Simulation summary

When VWS3Se (P3m1) is calculated with rVV10, the lowest optical phonon frequency at Γ (imaginary shown as negative) is 16.94 cm⁻¹. We ran HSE06@PBE on perovskite magnesium metagermanate and found that its calculated bandgap is 5.0 eV. Measurements on MgGeO3 (Pbca) find an optical gap of 5.68 eV (polycrystal, 295 K, diffuse reflectance).